Computed values

At the PBEsol+DMFT level, the W-Fe compound WFe (Cmmm, No. 65) shows a maximum PM-phase persistent d-shell moment of 0.517 μ_B, a largest instantaneous d-shell magnetic moment of 1.876 μ_B and a mass enhancement factor of 1.458.
At the DFT-PBEsol level, CsRb2Au3Br6 (cesium rubidium gold bromide) (C2/m, No. 12) (in the CsK2Au3Br6 lattice) (remark: without LO-TO splitting) shows a highest Γ-point phonon frequency of 258 cm-1.
At the r2SCAN+D3(BJ) level, chalcopyrite MgSiP2 shows an ε_∞ (isotropic average) of 7.715 and a static refractive index n(0) averaged over directions of 2.778. As measured, MgSiP2 (I-42d) has an electronic permittivity of 7.622 (single crystal, along c, ellipsometry).
According to DFT-PBEsol, LaInSi2 (lanthanum indium silicide) (P-3m1, No. 164) (under biaxial strain of -4.5% in the (11-20) plane, other dimensions fixed) (remark: without LO-TO splitting) has a highest Γ-point phonon frequency of 378 cm-1.
At the vdW-DF-cx level, Cd2HgS3 (cadmium mercury sulfide) (P63mc, No. 186) shows a calculated electronic band gap of 0.58 eV.
At the DFT-HSE06 level, the Y-Zn compound Y3Zn2 (Cmmm, No. 65) shows a V/N of 26.2 Å3/atom.
According to DFT-PBEsol, Ca4PBr5 (C2/m, No. 12) has a V/N of 29.7 Å3/atom.
According to DFT-PBEsol, MgCd3Se2S2 (Cmm2) (remark: doubtful) has a static relative permittivity of 9.4.
According to DFT-PBEsol, Ag2AuSF2 (C2/c, No. 15) has an E_f of -0.54 eV/atom.
According to DFT-PBEsol, the Na-Ba-Sr-Bi compound Na2BaSrBi2 (P-4m2, No. 115) has a bulk modulus B_0 of 23 GPa.
At the DFT-r2SCAN level, the Hf-Ru-In compound HfRu2In (Immm, No. 71) shows a N(E) within ~0.4 eV of E_F of 0.907 states/eV per atom.
According to DFT-HSE06, BaGa4Ge3 (P4/mmm) has a calculated electronic band gap of 0.00 eV.
At the LDA+SOC level, the Ba-Ca-Al-Au compound BaCaAlAu2 (I-4m2, No. 119) shows a N(E) within ~0.2 eV of E_F of 0.659 states/eV per atom.
According to optPBE-vdW, In2SnTe5 (P1) has a V/N of 40.3 Å3/atom.
At the HSE06+BSE level, GaAl7N8 (gallium aluminum nitride) (P3m1, No. 156) shows a RI at 589 nm (incl. excitons) of 2.188.
At the DFT-r2SCAN level, BaCdCu2P2 (P-3m1) shows an E_f of -0.49 eV/atom.
According to DFT-HSE06, Rh2ZnGe (rhodium zinc germanide) (P4/mmm, No. 123) has a bulk modulus B_0 of 198 GPa.
At the DFT-r2SCAN level, NbPtGe (niobium platinum germanide) (P21/m, No. 11) (remark: without LO-TO splitting) shows a highest Γ-point phonon frequency of 259 cm-1.
At the HSEsol level, NaSrInF6 (sodium strontium indium fluoride) (P312, No. 149) (at p = 10 GPa) shows a calculated electronic band gap of 7.91 eV.
According to HISS, the Mo-Ni compound Mo3Ni (Pm-3n, No. 223) (in the Ta3Ni lattice) has a calculated electronic band gap of 0.00 eV.
According to DFT-r2SCAN, CdHgZn2Se4 (cadmium mercury zinc selenide) (P3m1, No. 156) (at p = 6 GPa) has a calculated electronic band gap of 0.75 eV.
According to TM, AlB4P5 (R3m) has a V/N of 12.9 Å3/atom.
At the DFT-PBEsol level, V3Mo2Pd (P4/mmm) shows a lowest zone-center optical phonon frequency (negative if imaginary) of 81.54 cm-1.
According to BEEF-vdW, K2AgLiTeSe (I212121, No. 24) (remark: doubtful) has a hole effective mass (harmonic mean over directions) of 0.489 m_0.